Computed values

Nd2TiO2Se3 (C2221) / r2SCANh / volume: 21.2 Å³/atom
Rb3LuF6 (C2/c) / r2SCAN meta-GGA / volume: 19.4 Å³/atom
Mg2Pd5ZnB2 (P4/mbm) / r2SCAN meta-GGA / volume: 13.4 Å³/atom
La3O4Cl (P4/mmm) / r2SCAN meta-GGA / volume: 19.5 Å³/atom
InTa2S4 (Pmm2) / r2SCAN meta-GGA / volume: 22.1 Å³/atom
BaSrAu2Sb2 (P-6m2) / r2SCAN+rVV10 / volume: 29.3 Å³/atom
Bi3SnO7 (P1), without spin polarization / r2SCAN+rVV10 / volume: 14.7 Å³/atom
Ba2GeBr6 (P31m) / r2SCAN+rVV10 / volume: 31.5 Å³/atom
MgAl2Si2 (P-3m1) / r2SCAN meta-GGA / volume: 19.0 Å³/atom
NbSbO4 (Cc) / r2SCAN meta-GGA / volume: 13.7 Å³/atom; vs measured: NbSbO4 (Pna21): volume = 13.47 Å³/atom (diffraction)
β-GaO(OH) / r2SCAN+D4 / volume: 7.8 Å³/atom; vs measured: GaO(OH) (Pnma): volume = 8.19 Å³/atom (diffraction)
ScCuBe4 (P6/mmm) / r2SCAN meta-GGA / volume: 11.0 Å³/atom